{"formula": "rhombohedral magnesium manganite (MgMn₂O₄)", "sg": "R3m", "xc": "DFT (LDA)", "remark": "not the ground state", "magnetic moment per atom [μ_B/atom]": 0.96, "measured": "MgMn2O4 (phase not stated): saturation moment per atom = 0.029 μB (4.2 K, approximate)"}
{"formula": "9R perovskite barium metasilicate", "case": "under biaxial strain of -1.5% in the (0001) plane", "xc": "hybrid DFT (HSE06)", "lattice constant a [angstrom]": 5.452, "length of lattice vector c [angstrom]": 20.00, "mass density [g/cm³]": 6.197, "average distance from each atom to its closest neighbor [angstrom]": 1.990, "shortest bond length from O to its first coordination sphere [angstrom]": 1.783, "maximum distance from O to its first-shell neighbors [angstrom]": 1.835, "measured": "unstrained BaSiO3 (orthorhombic, P212121): density = 4.399 g/cm³ (298 K)"}
{"formula": "Ni7AuSn8", "sg": "P-3m1", "xc": "SevenNet-0 (machine-learned potential)", "formation enthalpy [eV/atom]": -0.25}
{"formula": "GeH3BCl5PSi", "sg": "P21/m", "case": "at 1 GPa", "xc": "HSE06+D3(BJ)", "effective mass of electrons [m_e]": 1.74}
{"formula": "B2 CoFe", "xc": "r²SCAN+rVV10", "N(E) within ~0.4 eV of E_F [states/eV per atom]": 0.426, "spin polarization near the Fermi level [%]": -37.93, "highest spin magnetic moment among all atomic sites [Bohr magnetons]": 3.089, "measured": "ordered moment = 2.9 μB (for Fe)"}
{"formula": "orthorhombic ordered Sn₀.₇₅Ge₀.₂₅O₂", "sg": "Pmmm", "case": "under biaxial strain of +0.5% in the (010) plane", "xc": "mBJ", "calculated energy gap [eV]": 2.39}
{"formula": "monoclinic Mn₂MgCl₆", "sg": "C2/m", "xc": "PBEsol+SOC", "remark": "not the ground state", "highest spin magnetic moment among all atomic sites [Bohr magnetons]": 4.434, "maximum absolute local orbital moment [Bohr magnetons]": 0.003}
{"formula": "L12 Rh₃Ti", "case": "shear strain of +5.4% between the [110] and [001] directions", "xc": "DFT-PBEsol", "N(E) within ~0.2 eV of E_F [states/eV per atom]": 0.941, "mean carrier speed at the Fermi energy [10⁵ m/s]": 3.971, "strain energy per atom [meV atom⁻¹]": 23.37, "stress in shear [GPa]": 10.16}
{"formula": "Cr2B", "sg": "I4/mcm", "case": "+2% biaxial strain in the (001) plane", "xc": "DFT-PBEsol", "average volume per atom [Å³/atom]": 9.3, "measured": "unstrained Cr2B (I4/mcm): volume = 9.67 Å³/atom (diffraction)"}
{"formula": "triclinic C₁₂H₁₆Cl₄N₂O₆Pt", "sg": "P1̄", "case": "under 2 GPa pressure", "xc": "HSE06+D3(BJ)", "effective mass of electrons [m_e]": 1.92}
{"formula": "tetragonal Al₄IrRh₃", "sg": "P4/mmm", "xc": "HSE12s", "N(E) within ~0.2 eV of E_F [states/eV per atom]": 0.164}
{"formula": "orthorhombic InCuNi", "sg": "Imma", "case": "under 4.5 GPa pressure", "xc": "HSE03", "N(E) within ~0.2 eV of E_F [states/eV per atom]": 0.377}
{"formula": "monoclinic CdNa₂SiSe₃Te", "sg": "Cm", "case": "under 0.5 GPa pressure", "xc": "AK13", "calculated energy gap [eV]": 2.52}
{"formula": "rhombohedral ZnHg₂PbTe₄", "sg": "R3m", "xc": "WC", "effective mass of electrons [m_e]": 0.12}
{"formula": "monoclinic Fe₉Ge", "sg": "C2/m", "xc": "MACE-MPA-0 (machine-learned potential)", "min. optical phonon freq. at Γ (imag. as negative) [cm^-1]": 136.8}
{"formula": "orthorhombic Al₆PdCo₅", "sg": "Cmmm", "case": "uniaxial [010] strain of +1.5%", "xc": "PET-OMat-S (machine-learned potential)", "strain energy per atom [meV atom⁻¹]": 1.390, "σ (uniaxial, tension positive) [GPa]": 2.592}
{"formula": "rhombohedral Bi₂InSe₄", "sg": "R3̄m", "xc": "r²SCAN+rVV10", "bulk elastic modulus [GPa]": 37}
{"formula": "cubic Ga₁₂Cr", "sg": "Im3̄", "xc": "SevenNet-l3i5 (machine-learned potential)", "formation enthalpy [eV/atom]": -0.01}
{"formula": "orthorhombic Al₂GaPAs₂", "sg": "Imm2", "case": "-3% biaxial (100) strain at constant perpendicular cell length", "xc": "DFT-PBEsol", "average distance from each atom to its closest neighbor [angstrom]": 2.347, "shortest bond length from As to its first coordination sphere [angstrom]": 2.395, "maximum distance from As to its first-shell neighbors [angstrom]": 2.406}
{"formula": "monoclinic Cu₉IrAg₂Ni₃", "sg": "Cm", "xc": "hybrid DFT (HSE06)", "magnetic moment per atom [μ_B/atom]": 0.19}
{"formula": "orthorhombic Co₃Rh", "sg": "Imm2", "xc": "DFT-PBEsol", "N(E) within ~0.2 eV of E_F [states/eV per atom]": 1.053, "mean carrier speed at the Fermi energy [10⁵ m/s]": 2.875, "spin polarization near the Fermi level [%]": -28.82, "highest spin magnetic moment among all atomic sites [Bohr magnetons]": 1.714, "magnetocrystalline anisotropy energy (positive for an easy axis) [meV atom⁻¹]": -0.046, "MAE per unit volume (positive for easy-axis anisotropy) [MJ/m³]": -0.651}
{"formula": "monoclinic TiZrPtSe₆", "sg": "Cm", "xc": "TM", "effective mass of electrons [m_e]": 0.69}
{"formula": "tetragonal copper(I) tetrabromoaluminate (CuAlBr₄)", "sg": "I4̄", "case": "lattice fixed to that of CuGaBr₄", "xc": "AM05", "C33 [GPa]": 16.60, "C44 [GPa]": 8.84, "ν_H": 0.173, "longitudinal acoustic velocity (polycrystalline average) [km s⁻¹]": 1.980, "transverse sound velocity v_t of the polycrystalline aggregate [km s⁻¹]": 1.245, "Debye temperature Θ_D from the average sound velocity [K]": 130.0}
{"formula": "tetragonal Sb₂AlP₂As", "sg": "I4/mmm", "xc": "BEEF-vdW", "bulk elastic modulus [GPa]": 73}